compound  space group  case  method  remark  calculated smallest direct gap [eV]  experimental value
ordered Si0.5Ge0.25Sn0.25(11-20) surface  #160  4.1 Å film, hydrogen-capped  PBEsol  -  1.954  -
CdAs2O6  P-31m  (11-20) surface, 9.8 Å film  PBE  -  1.565  -
As2 S3  #2  2D sheet, 2 layers  PBE+D3(BJ)  -  2.003  bulk As2 S3 (phase not stated): smallest direct gap 2.9 eV (single crystal, optical absorption and reflectivity)
Al1 Cl3  #12  2D sheet, 2 layers  r2SCAN+D4  -  6.132  -
Sc2CO  P-6m2  (11-20) surface, 5.7 Å film  PBEsol  -  0.310  -
As2 Fe2 Sr1(101) surface  #139  3.7 Å film  PBEsol  doubtful  0.288  -
wurtzite LiCl(11-20) surface  -  11.8 Å film  vdW-DF-cx  -  5.925  bulk LiCl (Fm-3m): band gap 9.5 eV (approximate, exciton absorption not clearly separated, optical absorption)
SnSSe  Pmn21  sheet, 2 layers  HSE06  -  1.720  -
Al1 In1 N3 Sc1(11-20) surface  #156  9.4 Å film  HSE03  -  1.081  -
GaSb  -  (110) film, about 9 Å thick  HSE06@PBE  -  1.320  -
F3 Mg1 Na1  #62  -  PBE0@PBE  -  9.964  -
C2 Si1 Ti1  #186  -  LDA  -  1.136  -
H3 Li2 Rb1(11-20) surface  #164  6.7 Å film  PBE  doubtful: the cells may differ in a second way, such as a distortion that only some of them made, so their differences needn't come from the stated change  2.590  -
InGa2AlSb4  R3m  (11-20) surface, 6.6 Å film  PBE  doubtful: the gap is so narrow that the bands may be crossed or inverted  0.418  -
Hf1 S1 Se1  #164  2D sheet, 3 layers  PBE0@PBE  -  3.184  -
B1 AgCl(110) surface  -  15.4 Å film  HSE06@PBE  -  2.438  bulk AgCl (Fm-3m): smallest direct gap 5.1 eV (roughly, at an unstated temperature, from the absorption edge)
Hf1 S2 Se2 Zr1  #8  2D sheet, 1 layer  HSE06@PBE  -  1.509  -
In3Al2GaN6  Cm  -  PBE0@PBE  -  2.349  -
F2 H4 N2 Sn1  #12  -  LDA  -  3.175  -
chalcopyrite AgGaSe2  I-42d  -  HSE06  -  1.313  band gap 1.8 eV (chalcopyrite, 298 K)
ordered Ge0.75Si0.25(010) surface  #44  6.5 Å film, hydrogen-capped  HSE06@PBE  -  1.535  -
In4AlP5  Imm2  (100) surface, 8.3 Å film  PBE  -  1.408  Al0.2In0.8P (P63mc): band gap 1.8 eV (nanostructure, 300 K, broad cathodoluminescence peak assigned to the shell)
CsCl-type CsBr(110) surface  #221  15.0 Å film  HSE06@PBE  -  5.063  bulk CsBr (CsCl type, Pm-3m): band gap 7.3 eV (mostly low-temperature values)
Bi2 S1 Te2  #160  2D sheet, 1 layer  PBEsol  -  1.296  bulk Bi2 S1 Te2 (R-3m): band gap 0.22 eV (polycrystal, from the Seebeck coefficient against temperature)